{"formula": "Al2GaGeIr4Rb", "sg": "No. 129", "xc": "r2SCAN+rVV10", "ρ [g/cm^3]": 11.16, "signed distance to the hull of all other phases (positive above) [meV atom⁻¹]": 4, "E_coh [eV/atom]": 5.73, "electronic DOS g(E_F) [per eV per atom]": 0.16}
{"formula": "AuFe5Pt4 (001)", "sg": "No. 129", "xc": "DFT-r2SCAN", "WF [eV]": 4.6}
{"formula": "GeRhTi", "sg": "No. 62", "xc": "DFT-r2SCAN", "total magnetic moment per atom [μB per atom]": 0.0}
{"formula": "BeNi6Ta", "sg": "No. 225", "xc": "DFT-r2SCAN", "volume [Å3/atom]": 11}
{"formula": "As32Cd7GaMg8MoSn15", "sg": "No. 1", "xc": "r2SCAN+rVV10", "remark": "the magnetic order is undecided", "maximum on-site magnetic moment [μ_B]": 0.63, "saturation magnetic polarisation J_s [T]": 0.01, "min(E_non-FM) − E_FM [meV per magnetic atom]": 0.0}
{"formula": "Ge8Y3 (107)", "sg": "No. 71", "xc": "DFT-r2SCAN", "specific surface energy [J/m2]": 0.8}
{"formula": "barium orthotitanate", "sg": "No. 42", "xc": "DFT-r2SCAN", "total magnetic moment per atom [μB per atom]": 0.0}
{"formula": "Cs20BiAs3S16F8", "sg": "Amm2", "xc": "DD-r2SCANH with spin-orbit coupling", "calculated energy gap [eV]": 4.0}
{"formula": "Pd3TiZn2", "sg": "No. 10", "xc": "DFT-r2SCAN", "remark": "the magnetic order is undecided", "total magnetic moment per atom [μB per atom]": 0.0}
{"formula": "Pt2ReTa4", "sg": "No. 139", "xc": "DFT-r2SCAN", "bulk modulus [GPa]": 253}
{"formula": "GaGe3Nb5", "sg": "No. 193", "xc": "DFT-r2SCAN", "total magnetic moment per atom [μB per atom]": 0.0}
{"formula": "SnV2I6", "sg": "P-31m", "case": "ion: I, by: vacancy, directions: 1", "xc": "r2SCAN+rVV10 (on a learned potential's structures, which DFT didn't relax again where its forces were small, with any size correction from that potential's own relaxations)", "activation energy for iodine migration by the vacancy mechanism along the most favourable path [eV]": 0.77}
{"formula": "O9Si4Sr (10-10)", "sg": "No. 188", "xc": "DFT-r2SCAN", "remark": "may be polar", "specific surface energy [J/m2]": 1.6}
{"formula": "lead pyrotantalate", "sg": "No. 13", "xc": "DFT-r2SCAN", "total magnetic moment per atom [μB per atom]": 0.0}
{"formula": "Co8IrPt23", "sg": "No. 123", "xc": "DFT-r2SCAN", "volume [Å3/atom]": 14}
{"formula": "Ga2Ni3Sb", "sg": "No. 191", "xc": "DFT (LDA)", "bulk modulus [GPa]": 155}
{"formula": "CuF8Nb", "sg": "No. 14", "xc": "DFT-HSE06", "calculated smallest direct band-gap energy E_g,dir [eV]": 3.85, "calculated band gap in the presence of spin-orbit coupling [eV]": 3.83}
{"formula": "Ag11Cd6HfMoSe12Sn5Te12", "sg": "No. 1", "xc": "r2SCAN+rVV10", "bulk modulus [GPa]": 39}
{"formula": "α-strontium aluminate", "xc": "r2SCANh", "calculated energy gap [eV]": 5.8, "expt.": "band gap 6.5 eV"}
{"formula": "B12Mg8O25Te", "sg": "No. 215", "xc": "a hybrid's calculation of manganese's light (HSE06 ΔSCF on r2SCAN+U's structure, scaled to measurement)", "emission energy E_em of Mn²⁺ [eV]": 2.41}
{"formula": "Cu2O2Sr", "sg": "No. 141", "case": "Rb_Sr defect", "xc": "the study of a defect in HSE06 (with r2SCAN's lattice and size correction)", "defect acceptor charge transition level (CTL) relative to E_V from the HSE06 hybrid functional [eV]": 0.60, "HSE06-calculated depth ΔE of the deepest defect level from the closer of E_c and E_v [eV]": 0.60}
{"formula": "Ta6Au2C3", "sg": "R-3m", "xc": "DFT-r2SCAN", "total magnetic moment per atom [μB per atom]": 0.0}
{"formula": "Ga6GeRb", "sg": "No. 166", "xc": "r2SCAN+rVV10", "ρ [g/cm^3]": 5.30, "signed distance to the hull of all other phases (positive above) [meV atom⁻¹]": 51, "E_coh [eV/atom]": 2.97, "electronic DOS g(E_F) [per eV per atom]": 0.31}
{"formula": "Co4Mn4Rh4Sb3Sn", "sg": "No. 215", "case": "V_Co^0 defect", "xc": "DFT-r2SCAN", "change in net magnetic moment per vacancy [μ_B]": -2.9}